Simulation summary

Q: What does PBEsol give for ScSb (scandium antimonide) in P6_3/mmc (under 0.5 GPa pressure)?
A: The ρph(300 K) in the ab plane is 15.19 μΩ cm, the c-axis ρe-ph at room temperature is 25.47 μΩ cm, the electron-phonon interaction constant lambda is 0.103 and the mean free path of electrons at room temperature is 23.65 nm.

Task: estimate the r2SCAN result for CaMgPt2Al in I-4m2.
Answer: ρph(300 K) in the ab plane 10.78 μΩ cm, c-axis ρe-ph at room temperature 7.788 μΩ cm, electron-phonon interaction constant lambda 0.281 and mean free path of electrons at room temperature 14.49 nm

Task: estimate the r2SCAN result for CaPt2Zn3 in P6/mmm.
Answer: ρph(300 K) in the ab plane 17.57 μΩ cm, c-axis ρe-ph at room temperature 5.178 μΩ cm, electron-phonon interaction constant lambda 0.350 and mean free path of electrons at room temperature 12.09 nm

Task: estimate the r2SCAN result for NiAs-type ScTe in P63/mmc.
Answer: ρph(300 K) in the ab plane 62.50 μΩ cm, c-axis ρe-ph at room temperature 27.25 μΩ cm, electron-phonon interaction constant lambda 0.334 and mean free path of electrons at room temperature 4.795 nm

Task: estimate the PBEsol result for Zr2S in P6_3/mmc.
Answer: ρph(300 K) in the ab plane 57.64 μΩ cm, c-axis ρe-ph at room temperature 36.50 μΩ cm, electron-phonon interaction constant lambda 0.286 and mean free path of electrons at room temperature 5.468 nm

Q: What does PBEsol give for NbTaTi in I4mm (remark: doubtful)?
A: The ρph(300 K) in the ab plane is 65.61 μΩ cm, the c-axis ρe-ph at room temperature is 113.0 μΩ cm, the electron-phonon interaction constant lambda is 2.705 and the mean free path of electrons at room temperature is 0.764 nm.
When NbTaTi (alloy, Im-3m) is measured, the electron–phonon coupling constant is 0.91 (by McMillan's formula, from measured Tc and Debye temperature).

Task: estimate the PBEsol result for Pd3Ti in I4/mmm.
Answer: ρph(300 K) in the ab plane 18.89 μΩ cm, c-axis ρe-ph at room temperature 14.05 μΩ cm, electron-phonon interaction constant lambda 0.219 and mean free path of electrons at room temperature 9.897 nm

Task: estimate the r2SCAN result for Al8LaMg3 in P3m1.
Answer: ρph(300 K) in the ab plane 18.13 μΩ cm, c-axis ρe-ph at room temperature 38.65 μΩ cm, electron-phonon interaction constant lambda 0.350 and mean free path of electrons at room temperature 9.329 nm

Task: estimate the PBEsol result for AuPtAg2Ba in I4mm (lattice fixed to that of BaMg2PtAu).
Answer: ρph(300 K) in the ab plane 17.97 μΩ cm, c-axis ρe-ph at room temperature 11.16 μΩ cm, electron-phonon interaction constant lambda 0.230 and mean free path of electrons at room temperature 14.48 nm

Q: What does r2SCAN give for GaHf2N in R3m?
A: The ρph(300 K) in the ab plane is 19.67 μΩ cm, the c-axis ρe-ph at room temperature is 39.01 μΩ cm, the electron-phonon interaction constant lambda is 0.390 and the mean free path of electrons at room temperature is 7.164 nm.

Task: estimate the r2SCAN result for Sn2V6O in P-3m1.
Answer: ρph(300 K) in the ab plane 98.99 μΩ cm, c-axis ρe-ph at room temperature 51.70 μΩ cm, electron-phonon interaction constant lambda 0.487 and mean free path of electrons at room temperature 3.090 nm

Q: What does r2SCAN give for ZnIr2Y3 in P4/mmm (remark: doubtful: the k-mesh, or the interpolation on it, may be too coarse)?
A: The ρph(300 K) in the ab plane is 13.00 μΩ cm and the c-axis ρe-ph at room temperature is 28.19 μΩ cm.

Task: estimate the r2SCAN result for Pt (platinum) in Fm-3m (uniaxially strained by +3% along [001], zero transverse strain).
Answer: ρph(300 K) in the ab plane 12.62 μΩ cm, c-axis ρe-ph at room temperature 12.39 μΩ cm, electron-phonon interaction constant lambda 0.798 and mean free path of electrons at room temperature 4.260 nm
In the lab, unstrained Pt (Fm-3m) shows a resistivity of 10.7 μΩ cm (bulk value), a resistivity of 10 μΩ cm (bulk) and an electron–phonon coupling constant of 0.6 (empirical, from tunnelling, Tc and specific heat).

Q: What does r2SCAN give for GaAuSrBa in R3m (lattice fixed to that of BaSrIrGa)?
A: The ρph(300 K) in the ab plane is 93.20 μΩ cm, the c-axis ρe-ph at room temperature is 417.6 μΩ cm, the electron-phonon interaction constant lambda is 0.543 and the mean free path of electrons at room temperature is 2.542 nm.

Task: estimate the PBEsol result for InLiTiZr in P4mm (remark: doubtful).
Answer: ρph(300 K) in the ab plane 40.04 μΩ cm, c-axis ρe-ph at room temperature 37.63 μΩ cm, electron-phonon interaction constant lambda 0.128 and mean free path of electrons at room temperature 9.921 nm

Q: What does r2SCAN give for Au2Ti2C in R-3m?
A: The ρph(300 K) in the ab plane is 61.63 μΩ cm, the c-axis ρe-ph at room temperature is 44.37 μΩ cm, the electron-phonon interaction constant lambda is 0.268 and the mean free path of electrons at room temperature is 6.064 nm.

Q: What does r2SCAN give for SnZnTi2 in P4/mmm (lattice fixed to that of Ti2ZnAl)?
A: The ρph(300 K) in the ab plane is 19.66 μΩ cm, the c-axis ρe-ph at room temperature is 40.95 μΩ cm, the electron-phonon interaction constant lambda is 0.372 and the mean free path of electrons at room temperature is 5.037 nm.

Q: What does r2SCAN give for Zn5Ni4Ag in P4/mmm?
A: The ρph(300 K) in the ab plane is 6.083 μΩ cm, the c-axis ρe-ph at room temperature is 4.195 μΩ cm, the electron-phonon interaction constant lambda is 0.176 and the mean free path of electrons at room temperature is 22.32 nm.

Q: What does PBEsol give for Mo2Ta in P4/nmm?
A: The ρph(300 K) in the ab plane is 4.376 μΩ cm, the c-axis ρe-ph at room temperature is 6.341 μΩ cm, the electron-phonon interaction constant lambda is 0.212 and the mean free path of electrons at room temperature is 21.14 nm.

Q: What does r2SCAN give for Lu2NO in R-3m?
A: The ρph(300 K) in the ab plane is 12.85 μΩ cm, the c-axis ρe-ph at room temperature is 16.00 μΩ cm, the electron-phonon interaction constant lambda is 0.432 and the mean free path of electrons at room temperature is 9.173 nm.

Q: What does r2SCAN give for Ca2Cu3Sn in R-3m?
A: The ρph(300 K) in the ab plane is 24.66 μΩ cm, the c-axis ρe-ph at room temperature is 16.25 μΩ cm, the electron-phonon interaction constant lambda is 0.407 and the mean free path of electrons at room temperature is 7.477 nm.

Task: estimate the r2SCAN result for PtRu2Sc3 in P4/mmm.
Answer: ρph(300 K) in the ab plane 6.667 μΩ cm, c-axis ρe-ph at room temperature 6.370 μΩ cm, electron-phonon interaction constant lambda 0.147 and mean free path of electrons at room temperature 23.00 nm

Q: What does PBEsol give for Cu2ZrHf in P4mm (lattice fixed to that of HfZrAg2)?
A: The ρph(300 K) in the ab plane is 24.77 μΩ cm, the c-axis ρe-ph at room temperature is 37.56 μΩ cm, the electron-phonon interaction constant lambda is 0.438 and the mean free path of electrons at room temperature is 4.755 nm.

Q: What does r2SCAN give for Cu2Zr2GeSiSb2 in P-4m2?
A: The ρph(300 K) in the ab plane is 20.76 μΩ cm, the c-axis ρe-ph at room temperature is 84.07 μΩ cm, the electron-phonon interaction constant lambda is 0.221 and the mean free path of electrons at room temperature is 13.27 nm.